Calculated properties

| formula | space group | case | theory | result | experiment |
|---|---|---|---|---|---|
| CsCl-type YAl | - | - | r²SCAN | ρ 4.12 g cm⁻³; decomposition energy (negative if stable) 41 meV/atom; cohesion energy 4.29 eV per atom; N(EF) 0.32 per eV per atom | YAl (Cmcm): density = 3.921 g/cm³ (X-ray density) |
| Na2TiSi4O11 | I4, No. 79 | - | r²SCAN | total magnetic moment per atom 0.00 μB/atom | - |
| La2CdSnO6 | P21/c, No. 14 | - | r²SCAN | ρ 7.08 g cm⁻³; decomposition energy (negative if stable) 9 meV/atom; cohesion energy 5.63 eV per atom | - |
| Hg3PoF6 | P1 | - | optB86b-vdW | formation energy from the elements -1.61 eV per atom | - |
| CsSbS2 | C2/c, No. 15 | - | r²SCAN+rVV10 | V/N 35.5 Å^3/atom | CsSbS2 (P21/c): volume = 32.64 Å³/atom (diffraction) |
| InGaAl3As5 | P1, No. 1 | - | HSE06 | calculated Eg^dir 2.11 eV | - |
| ScNbGaC | P63mc, No. 186 | - | PBEsol, fully quasi-harmonic | mean linear thermal expansion coefficient at room temperature (full QHA, PBEsol) 7.5 ppm/K | - |
| SrMgH4 | Cmc21 | - | r²SCAN, of the electrons alone, at long wavelengths | refr. index 1.951; birefringence magnitude 0.021 | - |
| InSnTe2 | R-3m, No. 166 | - | r²SCAN+rVV10, from the optical spectrum | plasma frequency of the conduction electrons 4.75 eV | - |
| dilithium cyanamide | I4/mmm, No. 139 | - | r²SCAN | high-frequency dielectric constant 2.63 | - |
| yttrium monobismuthide | P63/mmc, No. 194 | element: Y | PBEsol, harmonic | single-axis r.m.s. vibration amplitude of yttrium at 298 K calculated with the PBEsol functional 0.092 Å | - |
| SrCdNbN3 | Cc, No. 9 | - | HSE06 | calculated Eg^dir 3.38 eV | - |